{"formula": "Co2AgCu2", "sg": "R-3m", "xc": "EAM (force field)", "compression modulus [GPa]": 129}
{"formula": "TaCr5N6", "sg": "P-6m2", "case": "at 3 GPa", "xc": "PBE", "DOS within ~0.4 eV of E_F [states/eV per atom]": 0.668}
{"formula": "GaAlO3", "sg": "R3c", "case": "at 2.5 gigapascals", "xc": "HSE06@PBE", "theoretical band gap E_g [eV]": 5.8, "measured": "GaAlO3 (alloy, R-3c): band gap = 6.45 eV (film, XPS energy-loss onset)"}
{"formula": "ordered Sr0.5Ca0.5PbO3", "sg": "P4/mmm", "xc": "revTPSS", "theoretical band gap E_g [eV]": 0.0}